DFT-PBE gives Nb7Co6 [R-3m] (+1.5% biaxial strain in the (0001) plane) an out-of-plane strain normal to (0001) of -1.162 %. TPSS gives Li3Ni4NbO8 [C2/m] (no spin) a density of states within about 0.4 eV of the Fermi energy of 0.378 states/eV per atom. DFT (r2SCAN) gives orthorhombic Ru₃MoZr₂Si₃ [Amm2, orthorhombic] a maximum first-shell bond length around silicon of 2.793 Å. DFT-PBEsol gives orthorhombic ordered W₀.₇₅Mo₀.₂₅O₃ [Pmm2, orthorhombic] (-4.5% biaxial (001) strain at constant perpendicular cell length) a calculated E_g^dir of 0.266 eV. DFT-PBEsol gives trigonal InGa₅P₆ [P3m1, trigonal] a calculated E_g^dir of 1.100 eV. DFT (r2SCAN) gives orthorhombic TiZr₂HfO₈ [C222, orthorhombic] (uniaxially strained by +0.8% along [001]) a volume per atom of 13.5 Å^3/atom. PET-OMat-S (machine-learned potential) gives La2FeCoSi2 [P-4m2] (remark: without LO-TO splitting) a top zone-centre optical mode of 374 cm-1. optB88-vdW gives monoclinic Ti₂ZrHfTe₈ [P2/m, monoclinic] (remark: doubtful) a density of states within about 0.4 eV of the Fermi energy of 0.377 states/eV per atom. MACE-MPA-0 (machine-learned potential) gives monoclinic Ta₂O₅ [Cm, monoclinic] (shear strain of +4.5% between the [010] and [001] directions) an E_strained − E_unstrained of 4.132 meV per atom and a shear stress of 2.247 GPa. PET-MAD-S 1.6 (machine-learned potential) predicts that trigonal PbSi₃ [P3m1, trigonal] has a lowest optical phonon frequency at Γ (imaginary shown as negative) of 69.10 cm-1. HSE06@PBE predicts that a sheet of CdBr2 (on the lattice of CdCl2) has a CBM depth below vacuum of 3.34 eV. PET-OMat-S (machine-learned potential) gives B2 TiCo [Pm-3m] a Hill-averaged shear modulus G_H of 61.78 GPa, a Young's modulus (Voigt–Reuss–Hill average) of 162.6 GPa, a C11 of 221.6 GPa, a C12 of 109.7 GPa, a C44 of 66.01 GPa and a Poisson's ratio (Hill) of 0.316. Measurements on TiCo (Pm-3m) find a shear modulus of 54 GPa, a Young's modulus of 143 GPa, a C11 of 203 GPa (rectangular parallelepiped resonance), a C12 of 129 GPa (rectangular parallelepiped resonance) and a C44 of 68 GPa (rectangular parallelepiped resonance). GFN1-xTB (tight binding) gives trigonal Mo₃WS₇Se [P3m1, trigonal] (ε_biax = +1% in the (0001) plane) (remark: doubtful: it relaxed to a cell whose proportions differ from the given one's by over 8%) an E_strained − E_unstrained of 2.112 meV per atom and an avg. in-plane stress (+ = tension) of 1.880 GPa. PET-MAD-S 1.6 (machine-learned potential) predicts that MgH2 [Imma] (started as Imma) has a volume per atom of 16.3 Å^3/atom. In the lab, MgH2 (P42/mnm) shows a volume of 10.27 Å³/atom (diffraction). DFT (LDA) gives GeBiSb3Te7 [P3m1] a calculated band gap of 0.19 eV. PET-OMAD-S+D3(BJ) (machine-learned potential) predicts that BaTiO3 [Amm2] (+2% biaxial strain in the (010) plane) has an E_strained − E_unstrained of 10.02 meV per atom and an avg. in-plane stress (+ = tension) of 6.150 GPa.